Computed values

Hf3Ga5 [Pmmm] by PBEsol -> volume per atom 17 Å^3/atom
L12 TiPd3 [Pm-3m], -3.6% uniaxial strain along [111] by rSCAN -> volume per atom 15 Å^3/atom [experimental value: unstrained TiPd3 (Pm-3m): volume = 13.94 Å³/atom (diffraction)]
Al1 As4 Ga4 N1 [R3m] by r2SCAN -> volume per atom 20 Å^3/atom
B1 Co6 Pb1 Sn1 [F4̄3m] by SevenNet-l3i5 (machine-learned potential) -> volume per atom 12 Å^3/atom
C1 Si5 Sn2 [P3m1] by PBEsol -> volume per atom 21 Å^3/atom
Al2 Ba1 O6 Sn1 [P2₁/c], at p = 2.5 GPa by rigid-ion Morse (force field) -> volume per atom 13 Å^3/atom
Br3 Cd3 Sb1 [Pm3̄m] by SCAN -> volume per atom 28 Å^3/atom
Bi1 Ca2 Cd1 P1 [Cmc2₁] by PBEsol -> volume per atom 26 Å^3/atom